| Crystal | Symmetry | System | Theory | Remark | Result | lab value |
|---|---|---|---|---|---|---|
| Sc6GaN7 | C2/m | C substituting for N (site 4 of 4), 1 in 21 | HSE06 | doubtful: it includes the strain energy of another functional's geometry | substitution energy E_sub 4.57 eV | - |
| AgCuO2 | P2_1/c, no. 14 | - | r²SCAN+D4+SOC | doubtful: the gap is so narrow that the bands may be crossed or inverted | calculated Eg (direct) 0.430 eV | - |
| MgZr4Cu | P4/mmm, no. 123 | (110) facet, 8.8 Å thick film | HSE06 | - | calculated band gap 0.00 eV | - |
| wurtzite zinc selenide | - | C substitutional on Zn, site fraction 1/18 | B1WC | - | calculated maximum gap around the Fermi energy 1.946 eV; calculated gap between the highest occupied and lowest unoccupied levels 1.946 eV | undoped ZnSe (wurtzite, P63mc): band gap 2.8 eV (300 K, direct) |
| Ti3Nb2C4 | C2/m, no. 12 | (001) facet, 13.1 Å thick film | r²SCAN+SOC | - | calculated band gap 0.00 eV | - |
| SrPt3Ga4 | P4/mmm, no. 123 | - | PET-OMat-S (machine-learned potential) | - | single-crystal elastic constant C44 27.91 GPa; ν (Hill average) 0.393 | - |
| K2LaO6At | Fm-3m, no. 225 | Se substitutional on At, site fraction 1/4 | HSE12 | doubtful | calculated maximum gap around the Fermi energy 1.364 eV | - |
| Al2Se3 | I41md | - | PET-MAD-S 1.6 (machine-learned potential) | - | volume per atom 27.9 A^3/atom | Al2Se3 (Cc): volume 24.63 Å³/atom (diffraction) |
| AgInP2Se6 | P-31c | sheet, 2 layers | r²SCAN+rVV10 | - | electron affinity (EA) 4.46 eV | - |
| FeNi4Zn3 | P4/mmm, no. 123 | - | SevenNet-0 (machine-learned potential) | - | modulus of rigidity (Hill average) 36.21 GPa; E_Hill 99.82 GPa; single-crystal elastic constant C11 174.8 GPa; single-crystal elastic constant C12 90.78 GPa; single-crystal elastic constant C13 141.0 GPa; single-crystal elastic constant C33 186.6 GPa | - |
| BaSrNCl | R3m, no. 160 | (11-20) facet, 11.8 Å thick film | r2SCAN | - | calculated band gap 1.26 eV | - |
| W3Ag | Pm-3m | Nb substituting for W, 1 in 24 | r²SCAN+SOC | - | density of electronic states g(E) within roughly 0.4 eV on either side of the Fermi level 0.597 states/eV per atom | - |
| K5AuCl4 | C2/m, no. 12 | Ba substitutional on K (next to 6 Cl), site fraction 1/25 | r²SCAN+D3(BJ) | - | calculated maximum gap around the Fermi energy 3.553 eV; calculated gap between the highest occupied and lowest unoccupied levels 0.000 eV | - |
| CaLaCuGa | F-43m, no. 216 | (110) facet, 10.2 Å thick film | HSE06 | doubtful: it includes the strain energy of another functional's geometry | E_surf 0.78 J/m² | - |
| CsCl-type VRu | - | (110) facet, 4.2 Å thick film | HSE06 | - | calculated band gap 0.00 eV | bulk VRu (CsCl type, Pm-3m): band gap 0 eV (a metal, no gap) |
| holmium phosphate | I4_1/amd, no. 141 | - | PBEsol | - | volume per atom 11.9 A^3/atom | volume 11.86 Å³/atom (diffraction) |